First-principles data

tungsten diboride [R-3m, #166]; HSE12s+SOC; calculated band gap: 0.00 eV [expt.: WB2 (P63/mmc): band gap 0 eV (metallic, no gap)]
LuCoSi [P4/nmm, #129]; PBEsol+DMFT; largest long-lived d-shell local moment in the paramagnetic state: 0.151 μ_B; max. instantaneous d moment: 1.383 μ_B; mass enhancement m*/m: 1.138